Calculations on GeO6TeZn (P312) with r2SCAN yield a lowest optical phonon frequency at Γ (imaginary shown as negative) of 137.8 cm-1, a mean clamped-ion dielectric constant of 3.900, a n_∞ (orientational average) of 1.975 and a linear birefringence (e-ray index minus o-ray index) of -0.155. With PBEsol, we obtain for Co4Fe (R-3m) a net magnetization of 1.77 μ_B/atom. In experiments on Fe0.2Co0.8 (alloy), the saturation moment per atom is 1.95 μB. With PBEsol, we obtain for magnesium orthosilicate (Mg2SiO4) (Fddd) a cell volume per atom of 10.4 Å3/atom. In the lab, Mg2SiO4 (Pnma) shows a volume of 10.37 Å³/atom (295 K, diffraction). Calculations on Lu2SbTe (R3m) with PBEsol yield a Θ_D (elastic) of 220.8 K. With PET-OMAD-S (machine-learned potential), we obtain for MoRhZr2 (Fm-3m) a B_0 of 156 GPa. Calculations on FNSiSnSr6 (F-43m) with SG4 yield a B_0 of 42 GPa. Calculations on Al2GaN6Y3 (P3m1) with HSE06 yield a formation energy from the elements of -1.15 eV/atom. With HSE06, we obtain for LiAu2Si (Fm-3m) a theoretical bandgap of 0.00 eV. Calculations on ordered NaLaSe0.5S1.5 (Cm) with PBEsol yield a formation energy from the elements of -1.83 eV/atom. With r2SCAN+rVV10, we obtain for Au5Cu (P4/mmm) a formation energy from the elements of -0.03 eV/atom. Calculations on NbRuMo2 (F-43m) with LDA (VWN) yield a density of states N(E) averaged over approximately E_F ± 0.2 eV of 1.002 states/eV per atom. Calculations on Ga2MgSe3Te (P1) (ε_[010] = +1.5%, uniaxial) with r2SCAN yield a lattice constant a of 5.824 Å, a lattice parameter b of 6.035 Å, a lattice constant c of 6.803 Å, a D_calc of 4.553 g/cm³, an average distance from each atom to its closest neighbor of 2.478 Å and a smallest first-neighbour distance of selenium of 2.425 Å. Calculations on TaIrSn (F-43m) with rev-vdW-DF2 yield a formation energy from the elements of -0.37 eV/atom. With r2SCAN, we obtain for ordered AlP0.5As0.25Sb0.25 (Amm2) ((001)-plane biaxial strain: +1.5%) a ΔE vs. the undeformed cell of 3.766 meV/atom and a ⟨σ_∥⟩ (tension positive) of 1.714 GPa. Calculations on Ti4S7O (P1) with MACE-MPA-0 (machine-learned potential) (remark: doubtful) yield a Hill shear modulus of 15.30 GPa, a VRH Young's modulus of 37.28 GPa, a ν_VRH of 0.218, a longitudinal wave speed c_L in a polycrystal of 3.840 km/s, a shear sound speed (polycrystalline) of 2.305 km/s and a Θ_D (elastic) of 276.2 K. With PBEsol, we obtain for high-temperature tetragonal niobium oxide phosphate a lowest optical phonon frequency at Γ (imaginary shown as negative) of 30.44 cm-1. Calculations on ordered In0.4Ga0.2Al0.4Sb (R3m) (under 2 GPa pressure) with PBEsol (remark: without LO-TO splitting) yield a highest Γ-point phonon frequency of 327 cm-1. Calculations on Al3TaTi2 (Cmmm) with r2SCAN yield a lattice constant a of 3.984 Å, a lattice parameter b of 11.91 Å, a lattice constant c of 4.087 Å, a D_calc of 6.127 g/cm³ and an average distance from each atom to its closest neighbor of 2.805 Å. Calculations on Er3Sb2Te (P-3m1) with HSE06 yield a net magnetization of 1.52 μ_B/atom. Calculations on PdPtZr6 (Pm-3) with LDA yield a density of states N(E) averaged over approximately E_F ± 0.2 eV of 1.172 states/eV per atom. Calculations on N2SiSr (I-42d) with TM yield a cell volume per atom of 13.1 Å3/atom. When N2SiSr (P21/c) is measured, the volume is 13.81 Å³/atom (diffraction). With r2SCAN, we obtain for HfSnPtSe5S (P1) (remark: doubtful) a hole conductivity effective mass (directional harmonic mean) of 0.879 m_0. With MACE-MPA-0 (machine-learned potential), we obtain for AgCa3Ga2 (P4/mmm) a formation energy from the elements of -0.41 eV/atom. With MS0, we obtain for Ag2GeSc (P4/mmm) a density of states N(E) averaged over approximately E_F ± 0.2 eV of 0.509 states/eV per atom. With PBEsol, we obtain for Co5NbTi4 (P4/mmm) (under 3 GPa pressure) a density of states N(E) averaged over approximately E_F ± 0.2 eV of 0.988 states/eV per atom, a DOS spin polarization near E_F of 11.41 % and a max. atomic spin moment m_s of 0.754 Bohr magnetons. Calculations on BrCsF2 (Pnnm) ((010) biaxial strain, ε_∥ = +1.5%, ε_⊥ = 0) with PBEsol yield an ε(0) of 6.2. Calculations on BiF6Y (Fm-3m) with PBEsol yield a cell volume per atom of 21.7 Å3/atom. With r2SCAN, we obtain for Hf2OTi2 (P4/mmm) a density of states N(E) averaged over approximately E_F ± 0.2 eV of 0.712 states/eV per atom. Calculations on L10 iron platinum (P4/mmm) (ε_[100] = +1%, uniaxial) with r2SCAN-L yield a cell volume per atom of 14.1 Å3/atom. In experiments on unstrained FePt (P4/mmm), the volume is 13.70 Å³/atom (diffraction). With HSEsol, we obtain for Co2InZn (P4/mmm) a shear sound speed (polycrystalline) of 3.180 km/s and a Θ_D (elastic) of 451.5 K. Calculations on Al2BGaP4 (R3m) ((0001)-plane biaxial strain: -2.4%) with M05-2X yield a theoretical smallest valence-to-conduction band gap at the same k-point of 4.344 eV. Calculations on BIn2P3 (I-4m2) ((001)-plane biaxial strain: -1.5%) with PBEsol yield a theoretical smallest valence-to-conduction band gap at the same k-point of 0.268 eV.